Simulation summary

orthorhombic Ru₃IrO₈ (space group #71) | DFT-r2SCAN | incompressibility 265 GPa
NiH (space group Fm-3m) | DFT-r2SCAN | incompressibility 218 GPa; vs experiment: bulk modulus = 191 GPa (gamma2, fcc metal lattice with octahedral H (rocksalt), powder, 300 K, x-ray diffraction equation of state)
orthorhombic CuZn₂AlSe₄ (space group #31) | DFT-r2SCAN | incompressibility 68 GPa
cubic AgSn₃Te₄ (space group #221) | r2SCAN+rVV10 | incompressibility 51 GPa
tetragonal La₂Co₂Ag (space group #127) | DFT-r2SCAN | incompressibility 49 GPa
KSbS2 (space group C2/c) | DFT-r2SCAN | incompressibility 19 GPa
monoclinic Al₂O₃ (space group #9) | DFT-r2SCAN | incompressibility 85 GPa; vs experiment: Al2O3 (trigonal, R-3c): bulk modulus = 253 GPa
orthorhombic KClO₂ (space group #63) | DFT-r2SCAN | incompressibility 23 GPa
KScP2O7 (space group P21/c) | DFT-r2SCAN | incompressibility 44 GPa
orthorhombic Ba₂La₂Co₄O₁₁ (space group #47) | r2SCAN+U | incompressibility 139 GPa
tetragonal FeZrTaO₆ (space group #102) | r2SCAN+U | incompressibility 216 GPa
triclinic Gd₃CuO₆ (space group #2) | r2SCAN+U | incompressibility 137 GPa
tetragonal Sr₂NiWO₆ (space group #87) | DFT-r2SCAN | incompressibility 155 GPa
Hf2NbIn (space group Fm-3m) | DFT-r2SCAN | incompressibility 129 GPa
Mg2AgCd8 (space group P4/mmm) | DFT-r2SCAN | incompressibility 55 GPa
RbNiH3 (space group P63/mmc) | DFT-r2SCAN | incompressibility 32 GPa
rhombohedral Ba₉Sc₂Si₆O₂₄ (space group #148) | DFT-r2SCAN | incompressibility 90 GPa
rhombohedral KYO₂ (space group #166) | DFT-r2SCAN | incompressibility 89 GPa
triclinic Ba₃Ga₄O₉ (space group #2) | DFT-r2SCAN | incompressibility 77 GPa
monoclinic ZnCrF₅ (space group #15) | r2SCAN+U | incompressibility 64 GPa
orthorhombic SrCaMgP₂ (space group #36) | DFT-r2SCAN | incompressibility 49 GPa
Ca3AlN3 (space group P21/c) | DFT-r2SCAN | incompressibility 103 GPa
trigonal K₄Hf₅O₁₂ (space group #164) | DFT-r2SCAN | incompressibility 147 GPa
hexagonal Hf₅AuSn₃ (space group #193), spin-paired calculation | DFT-r2SCAN | incompressibility 129 GPa